First-principles data

## C<sub>2</sub>H<sub>6</sub>Cd in P2<sub>1</sub>/c
SCAN0 results
computed band gap: 5.76 eV

## CdPb<sub>4</sub>S<sub>5</sub> in I4/mmm
DFT-HSE06 results
computed band gap: 1.22 eV

## Nb<sub>5</sub>Mn<sub>4</sub>Co in P4/mmm
PBEsol+DMFT results
long-time d-shell moment in the paramagnet (maximum over sites): 0.825 μ_B
max. instantaneous d moment: 1.830 μ_B
mass enhancement factor: 1.902

## hexagonal TiWMo2Co12 in P-6m2
DFT-PBEsol results
cell volume per atom: 11.0 Å³/atom

## TiVO4 in I-4m2
MACE-MPA-0 (machine-learned potential) results
softest optical mode frequency at q = 0 (negative if unstable): 26.83 cm^-1

## AgSnBi<sub>2</sub>Te<sub>4</sub> in P2/m, at 4 GPa
DFT-r2SCAN results
a-axis length: 7.494 angstrom
unit cell dimension b: 4.351 angstrom
lattice constant c: 7.564 angstrom
density ρ: 8.234 g cm⁻³
mean nearest-neighbour (NN) spacing: 3.027 angstrom
shortest bond length from Bi to its first coordination sphere: 3.100 angstrom

## Ni3Sn in P63/mmc
DFT-r2SCAN results
cell volume per atom: 12.5 Å³/atom
lab value: volume 12.89 Å³/atom (diffraction)

## Cs<sub>2</sub>Cu<sub>2</sub>CrTe<sub>4</sub> in C2/m
DFT-PBEsol results
net magnetic moment μ: 0.31 μB per atom

## HfRh5 in Cmmm
DFT-r2SCAN results
distance from hafnium to the furthest atom in its first coordination sphere: 2.791 angstrom

## ZnGa<sub>2</sub>Se<sub>4</sub> in Fd-3m, -4.5% strain along [110], no Poisson relaxation
DFT-r2SCAN results
strain energy E<sub>s</sub>: 19.84 meV per atom
uniaxial tensile stress (negative in compression): -6.668 GPa

## PbGe<sub>3</sub>SSe<sub>3</sub> in Cm, -0.75% uniaxial strain parallel to [010]
HISS results
computed minimum direct band gap: 1.111 eV
strain energy E<sub>s</sub>: 0.222 meV per atom
uniaxial tensile stress (negative in compression): -0.374 GPa

## Ni<sub>4</sub>BGe in P4/mmm
optB88-vdW results
softest optical mode frequency at q = 0 (negative if unstable): 114.9 cm^-1

## Mn2SiSe4 in I-42m
PBEsol+SOC results
remark: doubtful
orientationally averaged effective hole mass (harmonic average): 1.905 m₀

## RhCu<sub>2</sub>Al<sub>4</sub> in Cmmm, biaxially strained by -1% in the (001) plane
MS-PBEl results
computed band gap: 0.00 eV

## CaMg<sub>2</sub>S<sub>3</sub> in C2/c
PET-OMAD-S (machine-learned potential) results
cell volume per atom: 19.1 Å³/atom

## NiZnSi6N6 in Fm-3m
PET-OMat-S (machine-learned potential) results
cell volume per atom: 29.0 Å³/atom